Calculated properties

[GGA-PBE] lithium hexafluoromanganate(IV) (P-3m1, no. 164): maximum local spin moment = 2.858 μ_B
[LAK] CdCoO3 (C2/c, no. 15): maximum local spin moment = 3.241 μ_B
[r²SCAN] AgCoSbF6 (P42nm): maximum local spin moment = 2.750 μ_B
[PBE+U] BiFe2Sr5O10 (I4/mmm, no. 139): maximum local spin moment = 4.080 μ_B
[DFT-LDA] NbFeCa2O6 (P4/mmm, no. 123) (remark: doubtful): maximum local spin moment = 2.058 μ_B
[r2SCAN0] lithium manganese phosphate (P-421m, no. 113) (remark: not the ground state): maximum local spin moment = 4.597 μ_B [measured: LiMnPO4 (olivine, Pnma): ordered moment = 5.2 μB (for Mn, neutron diffraction)]
[r²SCAN] Na2MnO3 (C2/m) (remark: not the ground state): maximum local spin moment = 2.890 μ_B
[GGA-PBE] Co4YB (P6/mmm, no. 191): maximum local spin moment = 1.660 μ_B [measured: ordered moment = 0.6 μB (powder, for Co, neutron diffraction)]
[GGA-PBEsol] CoCs2S2 (Ibam, no. 72) (remark: doubtful): maximum local spin moment = 2.156 μ_B
[r²SCAN] SrB2CrO6 (P-1): maximum local spin moment = 2.150 μ_B
[DFT-LDA] CoKO2 (Cmme, no. 67), +2% biaxial strain in the (001) plane: maximum local spin moment = 2.221 μ_B, E(ε) − E(0) = 6.918 meV/atom, mean in-plane normal stress in the tension-positive convention = 4.144 GPa
[r²SCAN] NiMnCu2F7 (Imma, no. 74): maximum local spin moment = 4.380 μ_B
[GGA-PBEsol] Hf2NiFeO6 (R3, no. 146), +4.5% biaxial strain in the (0001) plane: maximum local spin moment = 3.660 μ_B, mean in-plane normal stress in the tension-positive convention = 14.84 GPa
[PBE+U] Li2MoFe3O8 (Cmc21): maximum local spin moment = 4.270 μ_B
[SCAN] CdNi2Cl6, sheet: maximum local spin moment = 1.586 μ_B
[GGA-PBE] VCsBr3 (P63/mmc, no. 194), +4.5% biaxial strain in the (10-10) plane (remark: not the ground state): maximum local spin moment = 3.177 μ_B [measured: unstrained VCsBr3 (CsNiCl3 type, P63/mmc): ordered moment = 1.8 μB (for V, extrapolated to 0 K, neutron diffraction)]
[GGA-PBE] gaspéite (nickel carbonate), spins alternating (10-10) planes: maximum local spin moment = 1.605 μ_B, E − E(FM start) = -18.45 meV per Ni atom [measured: NiCO3 (R-3c): ordered moment = 1.9 μB (for Ni, at 4.5 K, by neutron diffraction, on a powder)]
[PBE+U] VInAg2F7 (Imma, no. 74): maximum local spin moment = 2.560 μ_B
[r²SCAN] LiSnV2F9 (C2/c): maximum local spin moment = 1.940 μ_B
[r²SCAN] Mn2Ti6NaO13 (R-3, no. 148): maximum local spin moment = 4.440 μ_B
[GGA-PBE] sigma-nickel pyrophosphate, +2% biaxial strain in the (001) plane (remark: not the ground state): maximum local spin moment = 1.661 μ_B
[WC] BaSrLaRuO6 (R3), -4.5% biaxial strain in the (0001) plane: maximum local spin moment = 1.965 μ_B
[GGA-PBEsol] Au2EuKAs2 (P-3m1, no. 164): maximum local spin moment = 6.437 μ_B
[PBE+U] Fe4Mn3SrO12 (Immm, no. 71): maximum local spin moment = 4.210 μ_B
[rev-vdW-DF2] NiN6H12O4 (C2/m, no. 12), +1.2% uniaxial strain along [010]: maximum local spin moment = 1.449 μ_B, E(ε) − E(0) = -0.052 meV/atom, tension-positive uniaxial stress = 0.361 GPa
[PBE+U] NiAgKO2 (Cccm, no. 66): maximum local spin moment = 1.760 μ_B
[PBE+U] MnInSrO4 (Pnma, no. 62): maximum local spin moment = 2.170 μ_B
[PBE+U] FeSc2Sr2O6 (P1, no. 1): maximum local spin moment = 4.200 μ_B
[r²SCAN] VLaCa2O6 (P21/c, no. 14): maximum local spin moment = 0.000 μ_B
[PBE+U] CsMgGdS3 (Cmcm): maximum local spin moment = 6.860 μ_B
[LDA+U] AlFeBi2O6 (R3, no. 146) (remark: not the ground state): maximum local spin moment = 4.147 μ_B
[r²SCAN] Cu2CdZnF8 (Cmme, no. 67): maximum local spin moment = 0.769 μ_B